r2SCAN meta-GGA run on Zr₂Ga (space group I4/mcm) finished: lattice parameter along the a axis = 6.703 angstrom, lattice parameter c = 5.439 angstrom; vs measured: a = 6.712, c = 5.443 Å (CuAl2 type)
r2SCAN meta-GGA run on Sc3AlN4 (space group Cmmm), S substituting for N (next to 1 Al and 5 Sc), 1 in 16 finished: lattice parameter along the a axis = 6.299 angstrom, lattice parameter b = 8.914 angstrom, lattice parameter c = 3.158 angstrom, average nearest-neighbor distance at the 6-coordinate dopant site = 2.390 angstrom, per-atom volume change ΔV/V0 = 3.414 %
DFT (PBE) run on Ta₂Co (space group I4/mcm), iron dopant on a cobalt site, -1% equibiaxial strain parallel to (001), Fe doping level 25% finished: lattice parameter along the a axis = 6.065 angstrom, lattice parameter c = 5.044 angstrom, average nearest-neighbor distance at the 10-coordinate dopant site = 2.580 angstrom, per-atom volume change ΔV/V0 = 0.584 %
DFT (PBEsol) run on SnGeSi₂O₈ (space group Immm) finished: lattice parameter along the a axis = 5.751 angstrom, lattice parameter b = 6.153 angstrom, lattice parameter c = 6.313 angstrom
DFT (PBE) run on ZrO2 (space group P42/nmc) finished: lattice parameter along the a axis = 3.623 angstrom, lattice parameter c = 5.280 angstrom; vs measured: a = 3.599, c = 5.159 Å (powder X-ray diffraction)
PBE+D3(BJ) run on InGaTe2 (space group P-6m2), Pb substituting for Ga, 1 in 8 finished: lattice parameter along the a axis = 4.246 angstrom, lattice parameter c = 16.96 angstrom, average nearest-neighbor distance at the 4-coordinate dopant site = 2.940 angstrom, per-atom volume change ΔV/V0 = 1.948 %
DFT (PBEsol) run on hcp Gd (space group P63/mmc) finished: lattice parameter along the a axis = 3.562 angstrom, lattice parameter c = 5.701 angstrom, crystal density = 8.335 g/cc, mean nearest-neighbor separation = 3.515 angstrom, minimum nearest-neighbour distance = 3.515 angstrom; vs measured: a = 3.634, c = 5.781 Å (α, hP2, 298 K), density 7.9 g/cm³ (hexagonal, single crystal, 298 K)
DFT (PBEsol) run on ZrSe₂, ultrathin sheet finished: lattice parameter along the a axis = 3.741 angstrom, lattice parameter b = 6.477 angstrom, mean nearest-neighbor separation = 2.676 angstrom, thickness d from the bottommost to the topmost atom = 3.161 angstrom, average distance from Se to its 3 nearest neighbors = 2.676 angstrom
DFT (PBE) run on MoWN2 (space group P3m1) finished: lattice parameter along the a axis = 2.858 angstrom, lattice parameter c = 11.51 angstrom
DFT (PBE) run on Be₂Al₃GaO₈ (space group Pm), germanium dopant on an aluminum site (site 2 of 3), 1/9 substitution finished: lattice parameter along the a axis = 7.678 angstrom, lattice parameter b = 3.005 angstrom, lattice parameter c = 7.684 angstrom, average nearest-neighbor distance at the 4-coordinate dopant site = 1.893 angstrom, per-atom volume change ΔV/V0 = 1.681 %
DFT (PBEsol) run on cubic CsPbBr₃ finished: lattice parameter along the a axis = 5.871 angstrom, crystal density = 4.758 g/cc, mean nearest-neighbor separation = 3.179 angstrom, average distance from Br to its 2 nearest neighbors = 2.935 angstrom; vs measured: a = 5.874 Å (perovskite, high-temperature form); CsPbBr3 (orthorhombic, Pnma): density 4.86 g/cm³
r2SCAN meta-GGA run on LaTi₃Si₄ (space group Pm), antimony dopant on a silicon site (site 3 of 4), doped with 25% antimony finished: lattice parameter along the a axis = 5.389 angstrom, lattice parameter b = 3.869 angstrom, average nearest-neighbor distance at the 9-coordinate dopant site = 2.910 angstrom
DFT-LDA run on MoIrCuAl₆ (space group Cm) finished: lattice parameter along the a axis = 5.640 angstrom, lattice parameter b = 5.638 angstrom, lattice parameter c = 9.739 angstrom
DFT (PBEsol) run on rock-salt TiC finished: lattice parameter along the a axis = 4.293 angstrom, crystal density = 5.028 g/cc, mean nearest-neighbor separation = 2.146 angstrom, minimum nearest-neighbour distance = 2.146 angstrom; vs measured: a = 4.329 Å (face-centred cubic), density 4.93 g/cm³ (cubic, 293 K)
rVV10 run on SnGeO2 (space group P4/nmm), F substituting for O (next to 4 Ge), 1 in 16 finished: lattice parameter along the a axis = 3.789 angstrom, lattice parameter c = 9.291 angstrom, average nearest-neighbor distance at the 4-coordinate dopant site = 2.312 angstrom, per-atom volume change ΔV/V0 = -0.931 %
DFT (PBEsol) run on η2-AlCu, cobalt dopant on a copper site (site 3 of 3), 1/15 substitution finished: lattice parameter along the a axis = 11.91 angstrom, lattice parameter b = 4.049 angstrom, lattice parameter c = 6.802 angstrom, average nearest-neighbor distance at the 11-coordinate dopant site = 2.532 angstrom, per-atom volume change ΔV/V0 = -0.661 %
DFT (PBE) run on Bi₃Se₄, tellurium dopant on a selenium site (6-fold site) in a sheet, 1/16 substitution finished: lattice parameter along the a axis = 4.356 angstrom, thickness d from the bottommost to the topmost atom = 10.35 angstrom, average nearest-neighbor distance at the 6-coordinate dopant site = 3.211 angstrom, relative change in area per atom = 0.598 %
DFT (PBE) run on LiAgS (space group F4̄3m) finished: lattice parameter along the a axis = 6.008 angstrom, crystal density = 4.499 g/cc, mean nearest-neighbor separation = 2.601 angstrom, average distance from Ag to its 4 nearest neighbors = 2.601 angstrom
DFT (PBEsol) run on In₄Te₃ (space group R3̄m) finished: lattice parameter along the a axis = 4.305 angstrom, lattice parameter c = 38.55 angstrom
r2SCAN meta-GGA run on GeSi₅ (space group Cm) finished: lattice parameter along the a axis = 10.79 angstrom, lattice parameter b = 3.852 angstrom, lattice parameter c = 12.72 angstrom
PBE+D3(BJ) run on SnSeS (space group P1) finished: lattice parameter along the a axis = 6.490 angstrom, lattice parameter b = 6.491 angstrom, lattice parameter c = 6.990 angstrom, crystal density = 5.302 g/cc, mean nearest-neighbor separation = 2.624 angstrom, average layer-to-layer distance = 5.916 angstrom
DFT (PBEsol) run on TiSiGe (space group C2/m) finished: lattice parameter along the a axis = 13.74 angstrom, lattice parameter b = 3.577 angstrom, lattice parameter c = 7.231 angstrom, crystal density = 5.555 g/cc, mean nearest-neighbor separation = 2.510 angstrom, conventional unit-cell parameter β = 90.03 deg
PBE+D3(BJ) run on VTaSe₄ (space group P6̄m2), antimony dopant on a selenium site (next to 3 V), -0.8% equibiaxial strain parallel to (0001), Sb doping level 6.25% finished: lattice parameter along the a axis = 3.348 angstrom, lattice parameter c = 12.07 angstrom, average nearest-neighbor distance at the 3-coordinate dopant site = 2.706 angstrom, per-atom volume change ΔV/V0 = -0.578 %
DFT (PBE) run on CoNiSi₄ (space group R3̄m), manganese dopant on a cobalt site, 1/4 substitution finished: lattice parameter along the a axis = 3.811 angstrom, lattice parameter c = 18.72 angstrom, average nearest-neighbor distance at the 8-coordinate dopant site = 2.318 angstrom, per-atom volume change ΔV/V0 = 0.698 %
DFT (PBEsol) run on Ta4C3 (space group R3m) finished: lattice parameter along the a axis = 3.103 angstrom, lattice parameter c = 30.48 angstrom
DFT (PBEsol) run on beta-SiC finished: lattice parameter along the a axis = 4.359 angstrom; vs measured: a = 4.36 Å (3C, 300 K)
r²SCAN+D3(BJ) run on NbW₃Se₈ (space group Pmm2) finished: lattice parameter along the a axis = 3.339 angstrom, lattice parameter b = 12.93 angstrom, lattice parameter c = 5.786 angstrom
DFT (PBEsol) run on PdCu₃ (space group P4/mmm), gold dopant on a palladium site, -2% equibiaxial strain parallel to (001), Au doping level 12.5% finished: lattice parameter along the a axis = 3.583 angstrom, lattice parameter c = 3.775 angstrom, average nearest-neighbor distance at the 12-coordinate dopant site = 2.600 angstrom, per-atom volume change ΔV/V0 = 0.518 %
PBE+D3(BJ) run on MoSeS (space group C2/m) finished: lattice parameter along the a axis = 25.50 angstrom, lattice parameter b = 3.212 angstrom, lattice parameter c = 5.551 angstrom
DFT (PBEsol) run on BaSi₂ (space group P6/mmm) finished: lattice parameter along the a axis = 4.105 angstrom, lattice parameter c = 5.003 angstrom, crystal density = 4.400 g/cc, mean nearest-neighbor separation = 2.729 angstrom, minimum nearest-neighbour distance = 2.370 angstrom; vs measured: a = 4.39, c = 4.83 Å (diffraction); BaSi2 (orthorhombic BaSi2 type, Pnma): density 3.68 g/cm³
DFT (PBEsol) run on NbCoPb (space group F4̄3m), zirconium dopant on a niobium site, 1/8 substitution finished: lattice parameter along the a axis = 5.999 angstrom, average nearest-neighbor distance at the 4-coordinate dopant site = 2.650 angstrom, per-atom volume change ΔV/V0 = 1.107 %
DFT (PBEsol) run on ZnZrO₃ (space group R3c), indium dopant on a zinc site, 1/8 substitution finished: lattice parameter along the a axis = 5.349 angstrom, lattice parameter c = 14.37 angstrom, average nearest-neighbor distance at the 3-coordinate dopant site = 2.210 angstrom, per-atom volume change ΔV/V0 = 2.254 %